PET-OMat-S (machine-learned potential) run on tetragonal NbTi4N4 [I4/m] finished: atomic volume = 10.8 Å3/atom
r²SCAN run on tetragonal Hg2Cd2MgSe5 [I-4m2] finished: atomic volume = 28.6 Å3/atom
optPBE-vdW run on tetragonal Rb4OBr2 [I4/mmm] finished: atomic volume = 37.2 Å3/atom [expt.: volume 36.52 Å³/atom (diffraction)]
rVV10 run on monoclinic InSb3STe5 [Cm] finished: atomic volume = 32.4 Å3/atom
r²SCAN run on α-Ta finished: atomic volume = 18.1 Å3/atom [expt.: volume 18.01 Å³/atom (diffraction)]
r²SCAN run on Ti5FeN6 [C2/m] (remark: not the ground state) finished: atomic volume = 9.5 Å3/atom
MACE-MPA-0 (machine-learned potential) run on orthorhombic IrMg2Ca [Cmcm] finished: atomic volume = 22.5 Å3/atom
r2SCAN+D3(BJ) run on rhombohedral HfNa2I6 [R-3] finished: atomic volume = 37.5 Å3/atom
GGA-PBEsol run on tetragonal AgPt4 [I4/m] finished: atomic volume = 15.3 Å3/atom
r²SCAN run on tetragonal GaNa2BO4 [I-4] finished: atomic volume = 10.6 Å3/atom
PET-OMAD-S (machine-learned potential) run on hexagonal PbSe [P6_3/mmc] finished: atomic volume = 28.8 Å3/atom [expt.: PbSe (Fm-3m): volume 28.67 Å³/atom (298 K, diffraction)]
GGA-PBEsol run on tetragonal AlPt2Pd [P4/mmm] finished: atomic volume = 14.4 Å3/atom
GGA-PBEsol run on tetragonal Al4Cu4NiCoPt2Ta4 [I-42m] finished: atomic volume = 14.0 Å3/atom
GGA-PBEsol run on monoclinic RuTeSe [P2/m] finished: atomic volume = 20.3 Å3/atom
GGA-PBEsol run on monoclinic Sn2Cd4Se3S5 [Pm] finished: atomic volume = 26.8 Å3/atom
r²SCAN run on orthorhombic K3F2Br [Immm] finished: atomic volume = 25.2 Å3/atom
rev-vdW-DF2 run on rhombohedral VS2H [R3m] finished: atomic volume = 13.1 Å3/atom
MACE-MPA-0 (machine-learned potential) run on monoclinic Al2O3 [C2/c] finished: atomic volume = 12.0 Å3/atom [expt.: Al2O3 (R-3c): volume 8.47 Å³/atom (diffraction)]
PET-OMat-S (machine-learned potential) run on hexagonal In3AuYb3Ge2 [P-62m] finished: atomic volume = 22.5 Å3/atom [expt.: volume 22.77 Å³/atom (293 K, diffraction)]
MACE-MPA-0 (machine-learned potential) run on monoclinic HgCdO2 [C2/m] finished: atomic volume = 17.3 Å3/atom [expt.: volume 15.04 Å³/atom (diffraction)]
GGA-PBEsol run on rhombohedral RhSrF6 [R-3m] finished: atomic volume = 13.0 Å3/atom
GGA-PBEsol run on SrCa3Au2P2 [Cm] (remark: doubtful: it relaxed to a cell whose proportions differ from the given one's by over 8%) finished: atomic volume = 26.9 Å3/atom
MACE-MPA-0 (machine-learned potential) run on orthorhombic TaCs3S2Se2 [Fmm2] finished: atomic volume = 39.8 Å3/atom
GGA-PBEsol run on monoclinic LaBa2O3 [C2/m] finished: atomic volume = 18.9 Å3/atom